First-principles data

Task: estimate the r²SCAN result for ordered Si0.5Ge0.5C [P3m1] (pressurized to 8 GPa).
Answer: hole conductivity effective mass (directional harmonic mean) 0.566 m_0

Q: What does TASK give for RbAlS2 [C2/c]?
A: The hole conductivity effective mass (directional harmonic mean) is 1.950 m_0 and the median of the optical transition energies is 9.402 eV.

Q: What does LAK give for SrLa2Nb2O9 [I4/mmm]?
A: The hole conductivity effective mass (directional harmonic mean) is 2.425 m_0.

Task: estimate the r²SCAN result for Ga4N3F3 [Cm] (remark: doubtful).
Answer: hole conductivity effective mass (directional harmonic mean) 4.959 m_0

Q: What does r²SCAN give for BeMnS2 [I-42d] (pressurized to 4.5 GPa)?
A: The hole conductivity effective mass (directional harmonic mean) is 1.628 m_0, the highest spin magnetic moment among all atomic sites is 4.215 μ_B and the median of the optical transition energies is 6.746 eV.

Q: What does r2SCAN+D3(BJ) give for Sb4SSe3Te2 [R3m] (-2% biaxial strain in the (0001) plane)?
A: The hole conductivity effective mass (directional harmonic mean) is 0.647 m_0, the ΔE vs. the undeformed cell is 6.896 meV/atom and the average in-plane normal stress (+ tensile, − compressive) is -1.973 GPa.

Task: estimate the SCAN+rVV10 result for ZrS3 [P21/m].
Answer: hole conductivity effective mass (directional harmonic mean) 0.727 m_0
Experiment gives it a hole mass of 0.49 m_e (along a, nano-ARPES).

Q: What does rev-vdW-DF2 give for ordered Mg0.6Cd0.4S [R3m]?
A: The hole conductivity effective mass (directional harmonic mean) is 0.742 m_0.

Q: What does r²SCAN give for Ba2AgSbO6 [I4/m] (+2.4% uniaxial deformation along [001]) (remark: doubtful: two programs disagree under PBEsol)?
A: The hole conductivity effective mass (directional harmonic mean) is 2.544 m_0.

Task: estimate the r²SCAN result for ordered Ba0.25Ca0.75O [Cmmm] (remark: doubtful).
Answer: hole conductivity effective mass (directional harmonic mean) 1.038 m_0

Task: estimate the GGA-PBEsol result for coesite (SiO2) ((010) in-plane biaxial strain of +1.6%, no out-of-plane cell relaxation).
Answer: hole conductivity effective mass (directional harmonic mean) 5.003 m_0, ΔE vs. the undeformed cell 4.083 meV/atom and average in-plane normal stress (+ tensile, − compressive) 3.900 GPa

Q: What does MS0 give for Ca4H6BrCl [C2/m] (+3% uniaxial deformation along [010])?
A: The hole conductivity effective mass (directional harmonic mean) is 0.315 m_0.

Task: estimate the GGA-PBEsol result for Pb4SbBr5 [C2/m] (in the unit cell of Ba4SbBr5).
Answer: hole conductivity effective mass (directional harmonic mean) 0.344 m_0

Task: estimate the r²SCAN result for Rb3K2LiAs2 [R-3m] (remark: doubtful).
Answer: hole conductivity effective mass (directional harmonic mean) 1.721 m_0

Q: What does GGA-PBEsol give for Mg2Zn3Se3Te2 [R3m]?
A: The hole conductivity effective mass (directional harmonic mean) is 0.300 m_0.

Q: What does r2SCAN+D3(BJ) give for C4H8N3O4As [P1] (at 0.5 GPa) (remark: doubtful)?
A: The hole conductivity effective mass (directional harmonic mean) is 5.270 m_0.

Task: estimate the HSE06+D3 result for C10H4N4S4 [P21/c] (pressurized to 2 GPa) (remark: doubtful).
Answer: hole conductivity effective mass (directional harmonic mean) 1.020 m_0

Task: estimate the r2SCAN+D3(BJ) result for C16H8Br2P2O2 [P21/c] (remark: doubtful: the cells may differ in a second way, such as a distortion that only some of them made, so their differences needn't come from the stated change).
Answer: hole conductivity effective mass (directional harmonic mean) 0.682 m_0

Q: What does GGA-PBEsol give for tetragonal SrSnO3 [I4/mcm] (remark: doubtful)?
A: The hole conductivity effective mass (directional harmonic mean) is 1.910 m_0.

Task: estimate the optPBE-vdW result for C12H4F4Br2O2 [P-1].
Answer: hole conductivity effective mass (directional harmonic mean) 2.533 m_0

Q: What does rev-vdW-DF2 give for Cl [Cmce] (+1.5% uniaxial deformation along [100])?
A: The hole conductivity effective mass (directional harmonic mean) is 3.387 m_0, the ΔE vs. the undeformed cell is 0.106 meV/atom and the σ_uniaxial (tensile > 0) is 0.220 GPa.

Task: estimate the LDA result for C16H4Br4N4 [P-1] (remark: doubtful).
Answer: hole conductivity effective mass (directional harmonic mean) 1.114 m_0

Task: estimate the GGA-PBEsol result for YSc2In2N5 [R3m] (+1.5% uniaxial strain along [0001], other dimensions held).
Answer: hole conductivity effective mass (directional harmonic mean) 0.414 m_0, ΔE vs. the undeformed cell 2.930 meV/atom and σ_uniaxial (tensile > 0) 5.322 GPa

Q: What does r²SCAN give for Ba2LaBiO6 [R-3] (remark: doubtful)?
A: The hole conductivity effective mass (directional harmonic mean) is 1.443 m_0.